First-principles data

BaLi2 [P6/mmm]
functional: r2SCAN
cell volume per atom: 39.3 Å3/atom

GaRe3 [Cmcm]
functional: r2SCAN
cell volume per atom: 14.8 Å3/atom

C5Nb4V [R-3m], at 6 GPa
functional: PBEsol
cell volume per atom: 10.4 Å3/atom

GeO6Si2 [C2], +1.5% biaxial strain in the (010) plane
functional: PET-OMat-S+D3(BJ) (machine-learned potential)
cell volume per atom: 13.3 Å3/atom

MoO6W [Pmm2], +3% uniaxial strain along [100]
functional: PBE
cell volume per atom: 14.6 Å3/atom

PbSi3 [P-3m1]
functional: PBEsol
cell volume per atom: 24.2 Å3/atom

Ni [Im-3m]
functional: LDA
cell volume per atom: 10.2 Å3/atom
observed: Ni (Fm-3m): volume = 10.94 Å³/atom (293 K, diffraction)

MoO6Re [P4/nmm], -1.5% biaxial strain in the (001) plane
functional: MACE-MPA-0 (machine-learned potential)
cell volume per atom: 13.9 Å3/atom

AgAl6CoCu2 [P3m1], +0.8% uniaxial strain along [0001]
functional: SevenNet-l3i5 (machine-learned potential)
cell volume per atom: 15.5 Å3/atom

In2N8Sc5Y [R3m], +4.5% uniaxial strain along [11-20]
functional: r2SCAN
cell volume per atom: 12.4 Å3/atom

GaSeTeTl [P42/mcm]
functional: LDA
cell volume per atom: 26.9 Å3/atom

Ge6PbSi5 [P3m1], -2% uniaxial strain along [0001]
functional: SevenNet-l3i5 (machine-learned potential)
cell volume per atom: 23.4 Å3/atom

Cd2STe [P3m1], P3m1 order with 25% unlike pairs
functional: Stillinger-Weber (force field)
cell volume per atom: 29.1 Å3/atom

CGe [P3m1], -4.5% biaxial strain in the (0001) plane
functional: r2SCAN
cell volume per atom: 11.0 Å3/atom

CdSb2 [Pna21]
functional: vdW-DF-C09
cell volume per atom: 35.1 Å3/atom

BiSbTe2 [P3m1]
functional: PBE+D3(BJ)
cell volume per atom: 32.4 Å3/atom